DFT results

| compound | symmetry | case | theory | atomic volume [Å³/atom] | measured |
|---|---|---|---|---|---|
| TiNbSi4 | Amm2, No. 38 | - | PET-MAD-S 1.6 (machine-learned potential) | 14 | - |
| cristobalite-type BPO4 | I-4 | - | r2SCAN | 11 | volume = 10.38 Å³/atom (diffraction) |
| CeOSe | F-43m, No. 216 | - | SevenNet-0 (machine-learned potential) | 21 | - |
| PtNiSi | F-43m, No. 216 | under 10 GPa | PET-OMat-S (machine-learned potential) | 14 | - |
| ordered Hf0.5Zr0.5Se2 | I-4m2, No. 119 | under 3 GPa | MACE-MPA-0 (machine-learned potential) | 25 | - |
| Na3Cl2I | P-3m1 | - | PBE | 27 | - |
| α-lead(II) oxide | P4/nmm, No. 129 | (001)-plane biaxial strain: -1.5% | PBE+D3(BJ) | 20 | unstrained PbO (P4/nmm): volume = 19.68 Å³/atom (77 K, diffraction) |
| CdI2-type tin diselenide | - | - | r2SCAN+rVV10 | 26 | volume = 25.73 Å³/atom (diffraction) |